rhombohedral Li$_6$Ca$_2$SnS$_6$ in R$\bar{3}$ was studied in HSE, where its N$_v$*K* for holes (HSE06) equals 5.8, its hole mass m$_h$ along the lowest-mass direction with the HSE06 hybrid functional equals 2.31 m_e, its m$_h$* in the heaviest direction (HSE06) equals 7.85 m_e, its minimum vertical separation between the two highest valence bands near the VBM (HSE06) equals 1.01 eV, its assured hole complexity factor calculated with the HSE06 hybrid functional equals 5.8 and its assured hole DOS mass m$_{dh}$ calculated with the HSE06 hybrid functional equals 8.68 m_e.

Pd3B in Pnma was studied in r²SCAN, where its D$_{calc}$ equals 10.78 g/cm3, its energy relative to the most stable decomposition products equals -8 meV/atom, its cohesive energy E$_c$ equals 4.89 eV atom⁻¹ and its DOS at E$_F$ equals 0.36 per eV per atom. In experiments on it, the density is 10.925 g/cm³ (X-ray).

2H-LiNbS$_2$ was studied in HSE, where its calculated band gap equals 1.14 eV.

Within r²SCAN, monoclinic SrCa$_3$Al$_{16}$O$_{28}$ in P2 is found to have a D$_{calc}$ of 2.99 g/cm3, an energy relative to the most stable decomposition products of 10 meV/atom and a cohesive energy E$_c$ of 6.34 eV atom⁻¹.

Within r²SCAN, the (201) surface of Ca2Cu9Au in Pmmm is found to have a specific surface energy of 1.28 J/m^2.

Within r2SCAN+rVV10, orthorhombic Zn$_2$AuInSn$_2$Te$_8$ in P222 is found to have a bulk modulus B of 35 GPa.

Within isotropic Eliashberg theory in r2SCAN, tetragonal RhGa$_5$ in I4/mcm (spin-orbit: if heavy) is found to have an isotropic Eliashberg T$_c$ of 6.5 K.

A (20$\bar{2}$1) slab of hexagonal ordered Ta$_{0.5}$Nb$_{0.5}$C in P6$_3$/mmc was studied in r²SCAN, where its specific surface energy equals 2.62 J/m^2.

orthorhombic CoTe2 in Pnnm was studied in r²SCAN, where its volume equals 22.4 Å3/atom. When it is measured, the volume is 21.60 Å³/atom (diffraction).

Within r2SCAN+rVV10, tetragonal NaInAs$_2$ in P$\bar{4}$2$_1$m is found to have a D$_{calc}$ of 4.65 g/cm3, an energy relative to the most stable decomposition products of 93 meV/atom and a cohesive energy E$_c$ of 2.82 eV atom⁻¹.

Within an optimally tuned hybrid (PBE-based), Zn4B6O13 in I-43m is found to have an optimally tuned short-range exact-exchange fraction of 34.2 % and a WF spread Ω for the orbital used to tune the hybrid of 0.79 Å².

Within r²SCAN, tetragonal Ni$_7$Be$_4$Zn$_2$Si in P4/mmm is found to have a r2SCAN resistivity of a square wire of width 8 nm at 300 K of 22.5 μΩ·cm.